DFT results

According to optB86b-vdW, Al2 Cu1 Ni1 Pt2 Ti2 (space group P-4m2) has a formation energy of -0.8 eV/atom.
Experimentally, Al1 Cu2 Ti1 (Fm-3m) has a volume of 13.66 Å³/atom (diffraction). At the DFT-r2SCAN level, Al1 Cu2 Ti1 (space group F-43m) shows a volume of 13 Å³/atom.
According to DFT-PBEsol, Ag5 Cr1 (space group Cmmm) has a bulk modulus of 115 GPa.
At the DFT-r2SCAN level, C1 Ge5 (space group I-4m2) (remark: metallic, and in good metals electrons carry most of the heat; the lattice part leaves out scattering by electrons, so may be too high) shows a lowest optical phonon at the zone centre (negative if imaginary) of 76.95 cm⁻¹, a mean lattice thermal conductivity at 300 K of 22.56 W/(m K), a lattice thermal conductivity across the c axis at 300 K of 24.07 W/(m K), a lattice thermal conductivity along the c axis at 300 K of 19.53 W/(m K) and a mean lattice thermal conductivity at 300 K with a single isotope of each element of 25.33 W/(m K).
At the DFT-PBEsol level, Co6SiGe (space group Fm-3m) shows a volume of 10 Å³/atom.
According to DFT-r2SCAN, Cd4SeS2Te (space group Pm) has a formation energy of -0.7 eV/atom.
At the DFT-PBEsol level, Cd1 Pb4 S5 (space group R-3m) (remark: without LO-TO splitting) shows a highest zone-center phonon frequency of 240 cm-1.
According to optPBE-vdW, Ti3Ge (space group Pm-3m) has a lowest optical phonon at the zone centre (negative if imaginary) of 191.0 cm⁻¹.
At the DFT-r2SCAN level, Ge2 Pt3 Si1 Ti3 (space group P3m1) (remark: without LO-TO splitting) shows a highest zone-center phonon frequency of 325 cm-1.
According to HSE06+D3(BJ), ordered MoSe1.25S0.25Te0.5 (space group P1) has a calculated band gap of 1.0 eV.
At the DFT (LDA) level, Au2 Cs1 F3 (space group Immm) shows a density of states within about 0.2 eV of the Fermi level of 0.305 states/eV per atom.
At the DFT-HSE06 level, BaCdAg2Zn (space group F222) shows a calculated band gap of 0.0 eV.
At the RPA@r²SCAN level, GeSiC (space group Cm) shows a formation energy of 0.4 eV/atom.
At the DFT (LDA) level, InGa2Al2N5 (space group Imm2) shows a mean electron effective mass of 0.20 m_e.
According to DFT-PBEsol, Ge1 K6 Pb1 Se6 (space group Cm) has a formation energy of -0.9 eV/atom.
According to DFT-r2SCAN, Cl6 Cs1 In1 Zn1 (space group P312) has a volume of 32 Å³/atom.